DFT results

1. trigonal CoNiP4W2 (space group P-3m1), shear strain of +1.5% between the [0001] and [1-100] directions: r2SCAN DOS near E_F (about ±0.2 eV) 0.310 states/eV per atom, E_strained − E_unstrained 1.516 meV atom⁻¹, τ_shear 2.460 GPa
2. orthorhombic MnNi3Se2Te2 (space group Cmm2): PBEsol DOS near E_F (about ±0.2 eV) 0.579 states/eV per atom, VRH shear modulus G 22.75 GPa, Young's modulus (Voigt–Reuss–Hill average) 60.21 GPa, Voigt-Reuss-Hill Poisson ratio ν_VRH 0.323, isotropic aggregate V_P 3.601 km/s, isotropic aggregate V_S 1.840 km/s
3. tetragonal Ag2EuSi2 (space group I4/mmm), (110) biaxial strain, ε_∥ = +1.6%, ε_⊥ = 0: PBEsol DOS near E_F (about ±0.2 eV) 1.447 states/eV per atom, spin polarisation of the electronic states near the Fermi level 80.56 %, maximum local spin moment 6.463 μB, E_strained − E_unstrained 6.168 meV atom⁻¹, ⟨σ_∥⟩ (tension positive) 3.357 GPa
4. trigonal GaNi4SbZr2 (space group P-3m1): r2SCAN+rVV10 DOS near E_F (about ±0.2 eV) 0.505 states/eV per atom
5. tetragonal Ba2GeO6Pb (space group P4/mmm): optB86b-vdW DOS near E_F (about ±0.2 eV) 0.350 states/eV per atom
6. hexagonal CoPd3 (space group P63/mmc), (0001) biaxial strain, ε_∥ = +1.5%, ε_⊥ = 0: PBEsol DOS near E_F (about ±0.2 eV) 1.439 states/eV per atom, spin polarisation of the electronic states near the Fermi level -75.85 %, maximum local spin moment 2.100 μB, magnetocrystalline anisotropy per atom (positive favours an easy axis over an easy plane) 0.128 meV atom⁻¹, K_MCA (> 0 for an easy axis) 1.448 MJ/m³, orbital magnetic moment of the most magnetic element 0.131 μB; vs experimental value: Co0.25Pd0.75 (alloy, Fm-3m): magnetic anisotropy constant 0.07 MJ/m³ (perpendicular film anisotropy Ku = MsHk/2, 50 nm sputtered film on MgO seed, nominal composition, approximate); unstrained CoPd3 (alloy, Fm-3m): ordered moment 2 μB (for Co, neutron diffuse scattering)
7. ZrV5C4 (space group P3m1), on the lattice of ZrTi5C4: HSE06 (remark: doubtful: a control may not isolate what it is meant to, or may not be quite as described) DOS near E_F (about ±0.2 eV) 0.429 states/eV per atom
8. monoclinic Ag2Au6Mn (space group C2/m): LDA DOS near E_F (about ±0.2 eV) 0.324 states/eV per atom, spin polarisation of the electronic states near the Fermi level -8.78 %, maximum local spin moment 3.889 μB
9. tetragonal Ga2In3P5 (space group P4/mmm): PBEsol DOS near E_F (about ±0.2 eV) 0.347 states/eV per atom
10. TiMo7 (space group Cmmm), -1% biaxial strain in the (100) plane: LDA DOS near E_F (about ±0.2 eV) 0.709 states/eV per atom
11. orthorhombic Ni5Sn (space group Cmmm), under biaxial strain of +2% in the (001) plane: PBEsol DOS near E_F (about ±0.2 eV) 1.455 states/eV per atom, E_strained − E_unstrained 5.466 meV atom⁻¹, ⟨σ_∥⟩ (tension positive) 3.544 GPa
12. orthorhombic Mn3P4 (space group Immm): PBEsol DOS near E_F (about ±0.2 eV) 0.574 states/eV per atom, spin polarisation of the electronic states near the Fermi level -0.07 %, maximum local spin moment 3.412 μB